With DFT-r2SCAN, we obtain for cubic OsFeTi2 [Fm-3m] a cell volume per atom of 13.8 Å^3/atom.

With rev-vdW-DF2, we obtain for orthorhombic SnICl [Pnma] a cell volume per atom of 31.3 Å^3/atom.

Calculations on Li2PbSiO4 [Pmn21] with DFT-r2SCAN yield a cell volume per atom of 11.8 Å^3/atom.

Calculations on K16Si7O12 [P-43n] with DFT-r2SCAN yield a cell volume per atom of 19.6 Å^3/atom.

With DFT-r2SCAN, we obtain for hexagonal ReZr3Hf3Sb2 [P-62m] a cell volume per atom of 21.6 Å^3/atom.

With DFT-r2SCAN, we obtain for orthorhombic Ni2BaGe2 [Pnma] a cell volume per atom of 20.6 Å^3/atom.

Experimentally, BiK3 (P63/mmc) has a volume of 45.17 Å³/atom (diffraction). Calculations on hexagonal BiK3 [P6_3/mmc] with r²SCAN+rVV10 yield a cell volume per atom of 44.1 Å^3/atom.

With DFT-r2SCAN, we obtain for orthorhombic PdLaLi2 [Cmcm] a cell volume per atom of 22.1 Å^3/atom.

Experimentally, Cu8BaAs4 (I4/m) has a volume of 16.69 Å³/atom (diffraction). With r²SCAN+rVV10, we obtain for tetragonal Cu8BaAs4 [I4/m] a cell volume per atom of 16.2 Å^3/atom.

With r²SCAN+rVV10, we obtain for orthorhombic CdAg2GeS4 [Pmn2_1] a cell volume per atom of 22.6 Å^3/atom.

Calculations on Ba3I5Cl [Amm2] with r²SCAN+rVV10 yield a cell volume per atom of 39.1 Å^3/atom.

With DFT-r2SCAN, we obtain for BaPt4Sb12 [Im-3] a cell volume per atom of 26.2 Å^3/atom.

With r²SCAN+rVV10, we obtain for ZnSnSe2 [R3m] a cell volume per atom of 26.2 Å^3/atom.

Calculations on tetragonal Rb4N9I [P4/mbm] with r²SCAN+rVV10 yield a cell volume per atom of 21.3 Å^3/atom.

Calculations on tetragonal Ti2HfSb [P4_2/mmc] with DFT-r2SCAN yield a cell volume per atom of 19.2 Å^3/atom.

With DFT-r2SCAN, we obtain for KNaTiO3 [C2/c] a cell volume per atom of 14.2 Å^3/atom.